First-principles data

According to r²SCAN, GaAlIn₂Sc₈ (#44) has an a of 4.944 Å, a unit cell dimension b of 12.45 Å, a c lattice constant of 8.559 Å, a theoretical density of 4.324 g cm⁻³, an average nearest-neighbor distance ⟨d_NN⟩ of 2.911 Å and a minimum first-shell coordination distance d_min of Al of 2.895 Å. According to HSE, SnTiSr₃O₇ (#107) has an a of 3.984 Å, a c lattice constant of 20.42 Å, a theoretical density of 5.548 g cm⁻³ and an average nearest-neighbor distance ⟨d_NN⟩ of 2.119 Å. In experiments on CoPu2 (P-62m), a = 7.902, c = 3.549 Å (Fe2P (C22) type, Pu-rich limit) and the density is 14 g/cm³ (Fe2P type, X-ray). At the GGA-PBEsol level, CoPu₂ (#189) shows an a of 6.928 Å, a c lattice constant of 4.177 Å, a theoretical density of 15.70 g cm⁻³ and an average nearest-neighbor distance ⟨d_NN⟩ of 2.681 Å. According to HSE, AlGaIn₂N₄ (#38) (under uniaxial strain of -0.5% in the [100] direction) has an a of 3.297 Å, a unit cell dimension b of 6.625 Å, a c lattice constant of 9.512 Å, a theoretical density of 6.112 g cm⁻³, an average nearest-neighbor distance ⟨d_NN⟩ of 1.981 Å and a minimum first-shell coordination distance d_min of Ga of 1.957 Å. Experimentally, Ga2ZnO4 (Fd-3m) has a = 8.33 Å (spinel, X-ray diffraction) and a density of 6.15 g/cm³. According to HSE, spinel Ga₂ZnO₄ (#227) has an a of 8.352 Å, a theoretical density of 6.129 g cm⁻³, an average nearest-neighbor distance ⟨d_NN⟩ of 1.985 Å, a minimum first-shell coordination distance d_min of Zn of 1.981 Å and a distance from Zn to its farthest first-shell neighbor of 1.981 Å. Experimentally, C5FeO5 (C2/c) has a = 11.71, b = 6.8, c = 9.28 Å (X-ray diffraction, on the paper's own axes). According to r2SCAN+D3(BJ), C5FeO5 (C2/c) (at 4 GPa) has an a of 10.88 Å, a unit cell dimension b of 6.265 Å, a c lattice constant of 8.521 Å, a theoretical density of 2.371 g cm⁻³, an average nearest-neighbor distance ⟨d_NN⟩ of 1.198 Å and a minimum first-shell coordination distance d_min of O of 1.138 Å. According to GGA-PBEsol, ScFeLa₂Se₆ (#225) (at a pressure of 2 GPa) has an a of 9.621 Å, a theoretical density of 6.357 g cm⁻³, an average nearest-neighbor distance ⟨d_NN⟩ of 2.541 Å, a minimum first-shell coordination distance d_min of Fe of 2.298 Å, a distance from Fe to its farthest first-shell neighbor of 2.298 Å and a volumetric change of -2.316 %. As measured, Al2O3 (phase not stated) at ambient pressure has a density of 4 g/cm³ (fibre). At the HSE level, post-perovskite Al₂O₃ (at a pressure of 6 GPa) shows an a of 2.633 Å, a unit cell dimension b of 8.771 Å, a c lattice constant of 6.859 Å, a theoretical density of 4.276 g cm⁻³, an average nearest-neighbor distance ⟨d_NN⟩ of 1.853 Å and a minimum first-shell coordination distance d_min of Al of 1.853 Å. At the r2SCAN+rVV10 level, MoPt2Se3Te3 (P3m1) shows an a of 3.746 Å, a c lattice constant of 17.55 Å, a theoretical density of 8.608 g cm⁻³ and an average nearest-neighbor distance ⟨d_NN⟩ of 2.618 Å. According to rev-vdW-DF2, MnO₄ (#10) (ferromagnetic (001) planes stacked antiferromagnetically) has an a of 4.440 Å, a unit cell dimension b of 2.665 Å, a c lattice constant of 4.577 Å, a theoretical density of 3.797 g cm⁻³ and an average nearest-neighbor distance ⟨d_NN⟩ of 1.604 Å. According to GGA-PBEsol, Ti2FeAuCo2Al2 (P-4m2) has an a of 4.010 Å, a c lattice constant of 6.466 Å, a theoretical density of 8.313 g cm⁻³, an average nearest-neighbor distance ⟨d_NN⟩ of 2.524 Å, a minimum first-shell coordination distance d_min of Al of 2.518 Å and a distance from Al to its farthest first-shell neighbor of 2.970 Å. According to r²SCAN, Y₄N₃ (#166) (at a pressure of 4 GPa) has an a of 3.454 Å, a c lattice constant of 34.12 Å, a theoretical density of 5.617 g cm⁻³, an average nearest-neighbor distance ⟨d_NN⟩ of 2.366 Å, a minimum first-shell coordination distance d_min of N of 2.333 Å and a distance from N to its farthest first-shell neighbor of 2.508 Å.